Compound, Space group, System, measured, Functional, Cell volume per atom [Å^3/atom]
MnP-type tungsten phosphide, -, under biaxial strain of +3% in the (001) plane, unstrained WP (Pnma): volume 14.39 Å³/atom (diffraction), PET-OMAD-S (machine-learned potential), 14.8
SiC3N4, #6, -, -, r²SCAN+D3(BJ), 7.4
SrMgAu2, #123, -, -, PET-OMat-S (machine-learned potential), 23.3
Cs2NiF5, P4/mmm, -1.2% uniaxial strain along [001], -, DFT-r2SCAN, 20.8
V2Mn, I4/mmm, -, -, DFT-HSE06, 12.0
V5Mo3, #25, -, -, PET-OMat-S (machine-learned potential), 14.3
In4NPAs2, #156, under biaxial strain of +3% in the (10-10) plane, -, r²SCAN+SOC, 25.2
ZrScRh10, #12, -0.75% uniaxial deformation along [100], -, HISS, 14.3
Sc2Zr2FeRuCo2, I4mm, +1.2% biaxial strain in the (001) plane, -, DFT-PBEsol, 15.7
TiTaCr4, F-43m, -1% biaxial strain in the (110) plane, -, r²SCAN+rVV10, 13.2
InAlSe3, #12, P = 1.5 GPa, -, r²SCAN+D3(BJ), 25.3
La3YO, #221, -, -, DFT-HSE06, 28.1